Computed values

| Formula | Symmetry | System | experiment | Method | Remark | Cell volume per atom [Å³/atom] |
|---|---|---|---|---|---|---|
| Ga3InAs3Sb | No. 8 | +3% [001] uniaxial strain | - | r2SCAN meta-GGA | - | 26.1 |
| monoclinic TaBiBa2O6 | - | +1% biaxial strain parallel to (001) | - | DFT (PBEsol) | - | 15.7 |
| HgCdSeTe | No. 160 | under 1 GPa | - | DFT-LDA | - | 30.1 |
| Ag2Sb2O3Se3 | No. 146 | under 4 GPa | - | DFT (PBE) | - | 19.5 |
| intermetallic DyEuNi2Pb | No. 136 | - | - | PBE+U | - | 21.7 |
| SnGeSi6 | No. 8 | - | - | GFN1-xTB (tight binding) | - | 23.3 |
| BN | No. 187 | - | BN (F-43m): volume = 5.91 Å³/atom (diffraction) | PBE+D2 | - | 8.3 |
| NiAs-type CrTe | No. 194 | - | volume = 21.31 Å³/atom (diffraction) | DFT (PBE) | - | 23.2 |
| rock-salt AgCl | - | relaxed from P21/m | volume = 21.33 Å³/atom (diffraction) | DFT (PBEsol) | - | 20.4 |
| zirconium titanium oxide (Zr3Ti2O10) | No. 139 | - | - | rigid-ion Morse (force field) | - | 10.6 |
| chromium molybdenum nitride (CrMoN2) | No. 164 | -2.25% biaxial strain parallel to (11-20) | - | DFT (PBE) | doubtful | 8.9 |
| magnesium tin oxide (MgSnO2) | No. 107 | - | - | DFT-LDA | - | 16.9 |
| aluminum gallium nitride (AlGa2N3) | No. 164 | - | - | DFT (PBE) | - | 9.3 |
| tungsten oxide (WO3) | No. 113 | - | WO3 (P21/c): volume = 13.24 Å³/atom (diffraction) | r2SCAN meta-GGA | - | 13.9 |
| lutetium tantalum oxide (LuTaO4) | No. 115 | under 4 GPa | LuTaO4 (P2/c) at ambient pressure: volume = 11.92 Å³/atom (diffraction) | DFT (PBEsol) | - | 10.6 |
| altaite (PbTe) | - | - | volume = 33.61 Å³/atom (298 K, diffraction) | GFN1-xTB (tight binding) | - | 30.2 |